First-principles data

According to CCSD(T)//ωB97X-D3(BJ), gaseous RuBr2 (name: ruthenium dibromide) (remark: not checked against measurements) has a vertical ionization energy of 9.58 eV, a VEA of 2.74 eV, an EA_adiab of 2.80 eV and a VDE of the anion of 2.84 eV.

According to r2SCAN, lutetium nickel borocarbide (space group I4/mmm, tetragonal) has a length of lattice vector a of 3.439 Å and a c-axis lattice parameter of 10.549 Å. When it is measured, a = 3.464, c = 10.631 Å (diffraction).

According to ωB97M-V/C-PCM//B3LYP-D4, Mo–O bond cleavage in MoO2(OH)-OMoO2OH (MoO3 cluster model) by HF2⁻ and NH4⁺ in aqueous solution (3 additional explicit water molecules, 1 M preassociated etchant, incoming ligand binds to the metal first) (remark: this method missed its lab check; the metal has fewer neighbors than in many solids, so may react far more easily than its film; the metal may hold too few waters; ωB97M-V's barriers on metals are below measured ones; forms with a further bridge, which can be much lower, were left out) has a Gibbs energy of activation at 25 °C taken as the largest increase from the reactants or any preceding minimum of 20.4 kJ/mol and a log10(k_Eyring/s⁻¹) per bond at 25 °C with 1 mol/L pre-associated etchant of 9.2.

According to LAK on r2SCAN geometries, cubic SiC (3C, F-43m) with 6.25% of the carbon atoms replaced by nitrogen (3.0×10²¹ cm⁻³) (periodic charge-neutral doping, pristine r2SCAN lattice constants, SOC not included) (remark: not checked against measurements) has a shift of the valence band maximum on doping, referenced to the host atomic cores of -0.143 eV, a spectral weight PKm(k) of the valence band edge state of 95 %, a N character of the VBM of 2.1 %, a change in CBM energy due to doping, with the host atom cores as reference of -0.173 eV, a Bloch spectral weight of the CB edge of 99 % and a percentage contribution of nitrogen to the conduction band minimum (CBM) of 2.2 %.

At the LAK on r2SCAN geometries level, an O atom (bonded to 2 Ga and 1 Zn; 3.05 Å from the defect) at an O vacancy holding one H (charge +1; as H on metal; the missing O was bonded to 2 In and 2 Zn; nearest metals Zn at 1.7 Å, In at 2.3 Å, Zn at 2.4 Å, In at 2.8 Å and Zn at 4.3 Å) in low-density amorphous InGaZnO4 (5.24 g/cm³) (remark: such values missed their lab check; a learned potential made the glass; includes a lasting rearrangement of the glass) shows a ¹⁷O QCC (C_Q) of 3.45 MHz.

At the r2SCAN level, an O atom (neighbours Zn at 1.90 Å (which has 3 O), Zn at 2.04 Å (4 O), Zn at 2.07 Å (4 O), In at 2.25 Å (5 O); 2.16 Å from the defect) at an O vacancy (charge +1; the missing O was bonded to 4 Zn; nearest metals Zn at 1.9 Å, Zn at 1.9 Å, Zn at 2.0 Å, Zn at 2.1 Å and Zn at 3.5 Å) in amorphous indium-zinc oxide (1:5 In:Zn) (remark: a learned potential made the glass; it may ionize in a larger cell; this form is never the stable one in HSE06) shows a Ns↑ − Ns↓ in the atom's PAW sphere of 0.005 electrons and a p-orbital spin population in the atom's PAW sphere of 0.035 electrons.

According to rev-vdW-DF2, the reaction IrCl(CO)3* + H* → Ir(CO)3* + HCl* on the Al/Ir-terminated IrAl(110) surface (remark: this method missed its lab check; an earlier saddle may be higher) has an energy barrier measured from the isolated adsorbed reactants of 0.95 eV.

According to transition-state theory on r2SCAN+rVV10, the reaction Ru(EtCp)(NC4H4) → Ru(EtCp)* + NC4H4* (Ru(EtCp)(NC4H4) = (ethylcyclopentadienyl)(pyrrolyl)ruthenium) at a full inhibitor layer of butanethiol (bound by BuSH → C4H9S* + ½ H2; 5.7 per nm²) on bare Ru(0001) surface (1.57 nm² periodic slab, gas held at 10 Pa) (remark: not checked against measurements; from a constrained structure, not a true saddle; the final products' energy is unknown; the inhibitors move aside, over an unknown barrier; with estimated vibrations) has a base-10 logarithm of the per-site net rate in s⁻¹ at 150 °C, assuming no competing reactions of -63.3, a base-10 logarithm of the per-site net rate in s⁻¹ at 250 °C, assuming no competing reactions of -51.4 and a base-10 logarithm of the per-site net rate in s⁻¹ at 350 °C, assuming no competing reactions of -43.3.

According to HSE06-D3(BJ)//r2SCAN+rVV10, the ligand transfer F* + Hacac → acac* + HF, which hands acac to a top La atom (originally bonded to 9 F) on LaF3(0001) (1.33 nm² slab cell) (remark: not checked against measurements) has a pre-reaction adsorption energy, negative for a bound state of -1.28 eV and a ΔE (separated reactants → separated products, most stable surface structure found) of -0.16 eV.

According to PBEsol + transition-state theory with r2SCAN vibrations, Cu2Al3 (space group P-3m1) (stoichiometric crystal) (remark: the same calculation in r2SCAN missed its lab check on diffusion in compounds; a lower path may exist) has an activation energy for net-transport (non-tracer) diffusion of Cu in the basal plane at 300 °C of 1.30 eV, a log10[D_Cu (cm² s⁻¹)] for net mass transport, not tracer diffusion, at 100 °C, ⊥ c of -18.9, a log10[D_Cu (cm² s⁻¹)] for net mass transport, not tracer diffusion, at 300 °C, ⊥ c of -12.9 and a log10[D_Cu (cm² s⁻¹)] for net mass transport, not tracer diffusion, at 400 °C, ⊥ c of -11.2.

According to ωB97X-D3(BJ), the gas-phase addition reaction of MoO2Br2 with SiH4 giving MoO(SiH3)(OH)Br2 has an activation entropy ΔS‡ at 298 K and 1 bar for the singlet pathway from isolated reactants of -140.9 J/(mol K) and a zero-point vibrational energy contribution to the enthalpy of activation from separated reactants along the singlet path of 0.3 kJ/mol.

At the binary-encounter-Bethe (BEB) theory on Hartree-Fock orbitals with an ωB97M-V threshold level, gaseous VH4 (name: vanadium tetrahydride) (remark: not checked against measurements; Hartree-Fock's electronic state may differ from DFT's) shows a total ionization cross section at an incident electron energy of 10 eV of 0.0372 Å², a total ionization cross section at an incident electron energy of 12 eV of 0.181 Å², a total ionization cross section at an incident electron energy of 15 eV of 0.920 Å², a total ionization cross section at an incident electron energy of 20 eV of 2.40 Å², a total ionization cross section at an incident electron energy of 30 eV of 4.16 Å² and a total ionization cross section at an incident electron energy of 50 eV of 5.30 Å².

At the r2SCAN+rVV10 level, (La, Ce)-codoped HfO2 in the antipolar Pbca structure (12.5% and 6.25% cation substitution, respectively, with compensating vacancies at 3.12% of O sites) (relaxed lattice parameters and positions (zero stress), one Hf26La4Ce2O62 SQS, no configurational averaging) shows a La effective coordination number of 6.8, an average bond length of La of 2.419 Å, a Hf effective coordination number of 6.6, an average bond length of Hf of 2.130 Å, a Ce effective coordination number of 6.4 and an average bond length of Ce of 2.272 Å.

According to transition-state theory on ωB97M-V//r2SCAN+rVV10 with a CCSD(T) cluster correction, the reaction H* + Br* → HBr(g) (recombinative desorption) at the two atoms of one dimer (Si-H and Ge-Br) on 2×1-reconstructed Si(001), otherwise H-terminated (in-plane supercell area 2.36 nm²) (remark: r2SCAN+rVV10 missed its lab check on barriers; the products lie above the transition state; the saddle may be that of another motion) has a common logarithm of the reaction rate constant over the barrier (s⁻¹) at T = 400 °C of -4.4, a common logarithm of the reaction rate constant over the barrier (s⁻¹) at T = 600 °C of -0.1, a common logarithm of the reaction rate constant over the barrier (s⁻¹) at T = 800 °C of 2.6 and a common logarithm of the reaction rate constant over the barrier (s⁻¹) at T = 1000 °C of 4.5.

According to r2SCAN, the O-O pair (interstitial O) in CuAl2 (space group I4/mcm) (θ phase structure, 96-site supercell, 4.42 Å apart, sharing no host neighbours, each O beside 4 Al) (remark: not checked against measurements) has a binding energy of the complex (positive if association is favoured) of -0.083 eV.

According to r2SCAN+rVV10, the reaction Si-O + H2 → Si-H + H-O of one molecule with one Si-O bond in amorphous SiOCN network in which 11% of the atoms are hydrogen (simulation cell Si40O40N18C10H14) (for one representative 1.62 Å Si–O bond, attacked Si coordinated by 3 O and 1 N, leaving O by 2 Si, Si–O–Si angle 120°) (remark: not checked against measurements; the glass is a bond-switching model) has a relative energy ΔE of the reactant complex (free gas + empty glass = 0) of -0.09 eV.

According to HISS, an N dangling bond (backed by three Ga) near the interface of SiO2 on GaN(1-100) (1.0 Å into the GaN from interface 1, Fermi level at the VBM of GaN, against H2 molecules) (remark: one site in one model; not checked against measurements) has an E^f (q = 0), H-passivated site as reference of 2.73 eV and an E^f (q = -1), H-passivated site as reference of 4.63 eV.

At the LAK + Landauer transport level, the asymmetric 21.8° grain boundary (1 -5 3)/(1 -17 5) (Σ21) in bcc Mo (remark: the same calculation in r2SCAN missed its lab check) shows an areal resistance of 0.893 fΩ m², an average probability that an electron coming from the (1 -5 3) grain is reflected of 50.4 %, an average probability that an electron coming from the (1 -17 5) grain is reflected of 51.9 % and an area-normalised Landauer conductance, G/A of 0.5727 ×10¹⁵ S/m².

At the PBEsol ΔSCF on r2SCAN+rVV10 geometries level, an Al atom (in CH3Al; bonded to C, and to 3 N of the surface) of the adsorbed product of the step N-H* + N-AlMe2* → (N)2AlMe* + CH4 (earlier: AlMe3 monomer binds at N-H and loses Me as CH4) on AlN(10-10), with one NH2 on each top Al and one H on each top N (coverage 1.08 per nm²) (remark: its lab check passed, but had no case like this; the product may have lower forms) shows an Al 2p3/2 BE shift from the substrate signal of 0.18 eV.

According to RPBE on r2SCAN geometries, the recoil ejection of F from the surface of tungsten (110) (clean starting surface, added fluorine coverage 3.5 nm⁻²) (PKA: outermost F with 2 F–W bonds to the surface, direction: outward normal, cell: 0.85 nm², temperature: 0 K) (remark: the same calculation in r2SCAN missed its lab check on differences between elements' cohesive energies) has an energy required to fully detach neutral F without re-optimisation of any atomic positions of 4.81 eV.

According to PBEsol (partly with r2SCAN force constants) + T-matrix and Boltzmann transport, Si on P's site in zinc-blende AlP (space group F-43m) (charge -1, no free-carrier scattering, 1e20 defects/cm³, 300 K, relaxation-time approximation) (remark: the same calculation in r2SCAN missed its lab check on dopants that give free carriers; the defect's scattering is probably a little low; the change in the bonds probably reaches beyond the atoms calculated) has a vibrational frequency below which modes carry 50% of the phonon heat flux of 2.5 THz and a cutoff phonon mean free path for 50% accumulation of κ_lat of 320 nm.

According to r2SCAN+rVV10, diffusion of the Si self-interstitial along the coincidence interface of Si-terminated CoSi2(111) with two sheets of graphene (commensurate 3:7 surface cells, θ = 10.9°, ε(graphene) = 0.1%, 0.1%) (remark: the same calculation in r2SCAN missed its lab check; an idealized interface; the defect's lowest form includes an antisite, and might come apart) has an E_seg relative to the same defect in bulk CoSi2 (negative = bound) of -1.76 eV.

At the DD-PBE0 on HSE06 geometries level, C on O's site next to interstitial H in HfZrO4 (space group Pc) (polar orthorhombic phase, Hf and Zr in alternate (001) planes, charge 0, spin 1/2, on the O site with 2 Hf and 1 Zr at a mean 2.11 Å, about C1 symmetry, nucleus: Hf with 6 O at 2.07 to 2.23 Å, 1 C at 2.15 Å and 1 H at 2.54 Å, 2.15 Å from the atom with the most spin) (remark: this charge is never the stable one) shows an atomic spin population (Voronoi partitioning) of 0.005 electrons.

At the rev-vdW-DF2 level, single Nb atom on free-standing monolayer 1H-TaS2 with one S of the top layer substituted by O (adsorbed from above) (remark: the same calculation in r2SCAN+rVV10 missed its lab check) shows an atom height above the monolayer mid-plane of 2.11 Å.

At the r2SCAN + SOC + Boltzmann transport with a constant relaxation time level, TlPd5As (space group P4/mmm, tetragonal) (r2SCAN lattice parameters and atomic positions) (remark: the same calculation in r2SCAN missed its lab check on Hall coefficients for a constant mean free path; a component's sign depends on the scattering that is assumed) shows a low-field ordinary Hall constant at 295 K for a field applied along the a direction (positive if hole-like) of 3.56 ×10⁻¹⁰ m³/C, an ordinary weak-field Hall coefficient at 295 K with the field along the c axis (negative for electron-like carriers) of 5.16 ×10⁻¹⁰ m³/C and an orientationally averaged weak-field ordinary Hall coefficient at 295 K of 4.10 ×10⁻¹⁰ m³/C.

According to ωB97M-V/SMD//B3LYP-D4, the third transition state in the aqueous cleavage of the Si-O bond of Si(NHSiH3)2(OH)-OSiH3 (a cluster model of silicon oxynitride) by HF (3 further explicit waters, etchant at 1 mol/L, associative path; at this point: Si-O breaks) has a Wiberg index of the scissile Si–O bond to the leaving group of 0.16, a central Si atomic charge (IAO) of 1.86 e and an IAO charge q(O) of the leaving atom of -0.87 e.

According to r2SCAN, antipolar orthorhombic Pbca ZrO2 with an yttrium cation fraction of 6.25% and a compensating oxygen-vacancy concentration of 1.56% of O sites (film constrained in plane to the (111) net of the polar phase, biaxially strained by 0%, own lowest-energy orientation, alloy modeled by one Zr30Y2O63 SQS) (remark: not checked against measurements) has a relative energy with respect to the ferroelectric Pca2_1 film of -5.2 meV per formula unit.

According to r2SCAN, an In atom (bonded to 5 O; 3.59 Å from the defect) at an O vacancy holding two H (charge 0; as two H on metals; the missing O was bonded to 3 In and 1 Zn; nearest metals In at 2.0 Å, In at 2.5 Å, Zn at 2.5 Å, In at 2.7 Å and In at 2.8 Å) in amorphous In-Ga-Zn oxide (In:Ga:Zn = 5:1:3) (remark: not checked against measurements; a learned potential made the glass; includes a lasting rearrangement of the glass; with the core hole its sign may differ) has an In 1s binding energy shift in the initial-state approximation, relative to the In mean in the pristine film of 0.36 eV and a defect-induced initial-state shift in the In 1s binding energy of the same atom of 0.17 eV.

At the RPBE on r2SCAN geometries level, Au_Ta substitutional defect in amorphous Ta36Si14N50 (site-averaged) (remark: not checked against measurements; a learned potential made the glass; the glass settled further at some sites; only 1 site gave a value) shows a ΔE_sub, reference: bulk Au, bulk Ta of 2.64 eV.

According to r2SCAN-D4//PBE0-D3(BJ), the gas-phase reaction CHCCCH → CHCCC + H has a ΔH_rxn at 298 K of 523.0 kJ/mol.

According to HSE06-D3(BJ)//r2SCAN+rVV10, SiCl4 adsorbed on H/Si(110) (1 H on each first-layer Si) (in-plane cell area 1.25 nm²) (remark: not checked against measurements) has a molecular E_ads, negative for exothermic adsorption of -0.42 eV.

According to B2GP-PLYP-D3(BJ)//ωB97X-D3(BJ), gaseous RuF6⁺ (quartet, cation of: ruthenium hexafluoride) (remark: the doublet is spin-contaminated, so the true gap may differ much; a ground state's spin is unsure; the ion may have a lower form) has a relative electronic energy of the doublet state (quartet = 0) of 0.00 eV.